Formula	Symmetry	Case	Theory	Remark	Result	experimental value
YNi4Ga	#65	-	HISS	without LO-TO splitting	highest phonon wavenumber at q = 0 (without LO–TO splitting) 319 cm^-1	-
α-PbO	P4/nmm	-	HSE06	-	calculated VBM–CBM gap 1.91 eV	band gap 1.94 eV (an indirect gap, at 300 K, by optical absorption, on a single crystal)
In2GaAlP4	#156	at 8 gigapascals	PET-MAD-S 1.6 (machine-learned potential)	-	lowest optical phonon frequency at Γ (imaginary shown as negative) 40.40 cm^-1	-
TiAg	#51	(010) biaxial strain, ε = -1.2%	EAM (force field)	-	E_strained − E_unstrained 2.805 meV per atom; mean in-plane stress σ∥ (positive = tensile) -2.089 GPa	-